{"formula": "C3NbTaW", "sg": "#44", "xc": "DFT-PBE", "remark": "doubtful: it includes the strain energy of another functional's geometry", "E_f [eV per atom]": -0.37}
{"formula": "Fe2Ni3Pt3", "sg": "#25", "case": "+0.8% biaxial strain in the (001) plane", "xc": "PET-OMat-S (machine-learned potential)", "energy difference ΔE with respect to the unstrained lattice [meV atom⁻¹]": 1.660, "average in-plane normal stress (+ tensile, − compressive) [GPa]": 2.547}
{"formula": "B2 AuMg", "sg": "#221", "xc": "DFT (LDA)", "average volume per atom [A^3/atom]": 16.8, "measured": "volume 17.48 Å³/atom (diffraction)"}
{"formula": "Ge3Pt4Si3", "sg": "#187", "xc": "DFT-r2SCAN", "average volume per atom [A^3/atom]": 16.8}
{"formula": "PdPtSiSn", "sg": "#26", "case": "-1% biaxial strain in the (010) plane", "xc": "DFT-PBEsol", "theoretical bandgap [eV]": 0.00}
{"formula": "HfNTi", "sg": "#31", "case": "+1.6% uniaxial strain along [010]", "xc": "DFT-r2SCAN", "N(E) within ~0.2 eV of E_F [states/eV per atom]": 0.430, "energy difference ΔE with respect to the unstrained lattice [meV atom⁻¹]": 1.653, "uniaxial normal stress (compression negative) [GPa]": 2.296}
{"formula": "weberite-type O7TaY3", "sg": "#20", "case": "+3% biaxial strain in the (001) plane", "xc": "MACE-MPA-0 (machine-learned potential)", "energy difference ΔE with respect to the unstrained lattice [meV atom⁻¹]": 16.17, "average in-plane normal stress (+ tensile, − compressive) [GPa]": 6.161}
{"formula": "K5RbS6", "sg": "#38", "case": "-1.5% biaxial strain in the (100) plane", "xc": "HSE06@PBE", "theoretical bandgap [eV]": 2.51}
{"formula": "InBP2", "sg": "P3m1", "xc": "DFT-r2SCAN", "frequency of the lowest Γ-point optical mode (negative values denote imaginary frequencies) [cm⁻¹]": 89.20}
{"formula": "In2AlSbAs2", "sg": "I-4m2", "case": "-1% biaxial strain in the (001) plane", "xc": "DFT-PBE", "energy difference ΔE with respect to the unstrained lattice [meV atom⁻¹]": 1.362, "average in-plane normal stress (+ tensile, − compressive) [GPa]": -0.743}
{"formula": "CuMg2O4Zn", "sg": "#123", "xc": "DFT (LDA)", "theoretical bandgap [eV]": 0.00}
{"formula": "SnGeS2", "sg": "Pmc21", "xc": "rev-vdW-DF2", "lattice parameter a [Å]": 3.842, "lattice parameter b [Å]": 4.330, "unit cell dimension c [Å]": 10.90, "crystallographic density D_x [g/cm3]": 4.679, "mean NN distance [Å]": 2.500}
{"formula": "AuCs2I6Tl", "sg": "#123", "xc": "DFT-PBEsol", "N(E) within ~0.2 eV of E_F [states/eV per atom]": 0.257}
{"formula": "Ru4N3", "sg": "I4/mmm", "xc": "DFT-PBEsol", "E_f [eV per atom]": 0.52}
{"formula": "Ag", "sg": "Fm-3m", "xc": "EAM (force field)", "Hill shear modulus [GPa]": 29.87, "Young's modulus (Voigt–Reuss–Hill average) [GPa]": 81.79, "elastic modulus C11 [GPa]": 124.8, "elastic modulus C12 [GPa]": 93.83, "elastic modulus C44 [GPa]": 46.28, "measured": "shear modulus 27 GPa (isotropic), Young's modulus 80 GPa (fcc), C11 120 GPa (fcc, single crystal, 298 K), C12 93 GPa (cubic, single crystal, 298 K, adiabatic), C44 46.1 GPa (single crystal)"}
{"formula": "Mg3Se2Te", "sg": "#156", "case": "-0.75% biaxial strain in the (0001) plane", "xc": "revPBE", "theoretical direct gap E_g,dir [eV]": 1.816}